{"formula": "orthorhombic ReNi₂Os intermetallic", "sg": "Cmcm", "xc": "DFT-r2SCAN", "theoretical VBM–CBM gap [eV]": 0.00}
{"formula": "rhombohedral ScAl(OH)₆", "sg": "R3", "xc": "DD-r²SCANH", "theoretical VBM–CBM gap [eV]": 9.51}
{"formula": "monoclinic lithium praseodymium carbide Li₇Pr₂C", "sg": "P2₁/m", "xc": "r²SCAN+rVV10", "remark": "4f moments left out", "magnetic moment per atom [μB per atom]": 0.00}
{"formula": "trigonal HgAsO₃", "sg": "P3̄1m", "xc": "r²SCAN+D4", "volume per atom [Å³/atom]": 15.6}
{"formula": "orthorhombic yttrium scandium uranium oxide YSc₂UO₆", "sg": "Pmc2₁", "case": "pH: 7", "xc": "a Pourbaix diagram (r²SCAN+U, with tabulated energies of ions and oxides)", "Gibbs free energy relative to the stable Pourbaix phases at 1.23 V and pH 7 [eV per atom]": 0.51, "mole fraction of constituent elements other than O and H leached or evolved as gas at 1.23 V, pH 7 [%]": 0.0, "volume ratio of oxygen-containing solid products to the parent phase at pH 7 and 1.23 V": 1.1}
{"formula": "tetragonal uranium cobalt arsenide UCoAs₂", "sg": "P4/nmm", "xc": "DFT-r2SCAN", "crystallographic density Dx [g cm⁻³]": 10.23, "energy relative to competing phases [meV/atom]": -2, "cohesive energy [eV per atom]": 4.70, "electronic DOS g(EF) [per eV per atom]": 0.56}
{"formula": "KBeF3", "sg": "P212121", "xc": "DFT-r2SCAN", "formation energy from the elements [eV per atom]": -3.38}
{"formula": "tetragonal LiBO₂", "sg": "P4₁2₁2", "xc": "DFT-r2SCAN", "magnetic moment per atom [μB per atom]": 0.00}
{"formula": "TiTcS2Br2", "sg": "P-1", "xc": "DFT-HSE06", "theoretical VBM–CBM gap [eV]": 1.35}
{"formula": "tetragonal Mn₃SbO₈", "sg": "P4̄2₁m", "xc": "r²SCAN+U", "crystallographic density Dx [g cm⁻³]": 5.63, "electronic DOS g(EF) [per eV per atom]": 0.146}
{"formula": "cubic lithium copper chloride Li₃CuCl₄", "sg": "P4̄3m", "xc": "DD-r²SCANH with spin-orbit coupling", "theoretical VBM–CBM gap [eV]": 6.60}
{"formula": "cubic K₃InBrCl₃", "sg": "Pm3̄m", "xc": "DFT-r2SCAN", "theoretical VBM–CBM gap [eV]": 2.70}
{"formula": "orthorhombic Mn₂SnSe₂S₂", "sg": "Cmmm", "xc": "DFT-r2SCAN", "formation energy from the elements [eV per atom]": -0.77}
{"formula": "orthorhombic cobalt vanadium chloride CoVCl₄", "sg": "Cmcm", "xc": "r²SCAN+rVV10", "volume per atom [Å³/atom]": 21.3}
{"formula": "YNiC", "sg": "P42/mmc", "xc": "DFT-r2SCAN", "volume per atom [Å³/atom]": 15.1}
{"formula": "orthorhombic TiNb intermetallic", "sg": "Cmmm", "xc": "DFT-PBE", "shear modulus [GPa]": 35, "elastic modulus (E) [GPa]": 96, "measured": "Ti0.5Nb0.5 (alloy, β, Im-3m): Young's modulus 85 GPa (polycrystal, annealed 800 °C, water quenched)"}
{"formula": "monoclinic Li₂FeSiO₄", "sg": "P2₁/m", "xc": "r²SCAN+U", "volume per atom [Å³/atom]": 10.3, "measured": "Li2FeSiO4 (Pmn21): volume 10.44 Å³/atom (diffraction)"}
{"formula": "tetragonal iron osmium oxide FeOsO₄", "sg": "I4₁md", "xc": "r²SCAN+U", "crystallographic density Dx [g cm⁻³]": 8.06}
{"formula": "triclinic K₃SbS₂F₄", "sg": "P1̄", "xc": "DFT-r2SCAN", "formation energy from the elements [eV per atom]": -2.16}
{"formula": "tetragonal potassium molybdenum fluoride KMo₂F₇", "sg": "I4/mmm", "xc": "r²SCAN+U", "magnetic moment per atom [μB per atom]": 0.00}
{"formula": "ZrAsTe", "sg": "Immm", "xc": "DFT-HSE06", "theoretical VBM–CBM gap [eV]": 0.00}
{"formula": "rhombohedral CaBi₂Se₂S₂", "sg": "R3̄m", "xc": "HSE06+D3", "theoretical lowest direct bandgap [eV]": 1.30, "crystallographic density Dx [g cm⁻³]": 6.34, "energy relative to competing phases [meV/atom]": 24}
{"formula": "monoclinic manganese oxide MnO₂", "sg": "C2/m", "xc": "r²SCAN+U", "magnetic moment per atom [μB per atom]": 0.20}
{"formula": "orthorhombic cesium manganese chloride Cs₂MnCl₅", "sg": "Pnma", "xc": "r²SCAN+U", "volume per atom [Å³/atom]": 30.6}
{"formula": "orthorhombic barium manganese tin antimonide Ba₂Mn₂SnSb₃", "sg": "Immm", "xc": "DFT-r2SCAN", "theoretical VBM–CBM gap [eV]": 0.00}
{"formula": "LuGaAl", "sg": "Pnma", "case": "no spin", "xc": "DFT-r2SCAN", "incompressibility [GPa]": 88}
{"formula": "LuCo4B4", "sg": "P42/nmc", "xc": "DFT-r2SCAN", "shear modulus [GPa]": 110.4, "elastic modulus (E) [GPa]": 287}
{"formula": "hexagonal thallium lutetium selenide TlLuSe₂", "sg": "P6₃/mmc", "xc": "vdW-DF-cx", "formation energy from the elements [eV per atom]": -1.33}
{"formula": "Sr2PH", "sg": "R-3m", "xc": "DFT-r2SCAN", "magnetic moment per atom [μB per atom]": 0.00}
{"formula": "BiUTe", "sg": "P4/nmm", "xc": "r²SCAN+rVV10", "incompressibility [GPa]": 61}
{"formula": "orthorhombic iron nitride Fe₂N", "sg": "Pnnm", "xc": "DFT-PBE", "site magnetic moment (max.) [μ_B]": 1.65, "μ0M [T]": 0.00, "abs(P(EF)) [%]": 0.0, "FM stabilisation energy against the most favourable competing order [meV per magnetic atom]": -13, "measured": "Fe2N (Pbcn): ordered moment 0.06 μB (for Fe, average moment per Fe); Fe2N (ζ, Pbcn): saturation moment per atom 0.033 μB (0 K)"}
{"formula": "tetragonal LiYPb₂ intermetallic", "sg": "P4/nmm", "xc": "DFT-r2SCAN", "formation energy from the elements [eV per atom]": -0.44}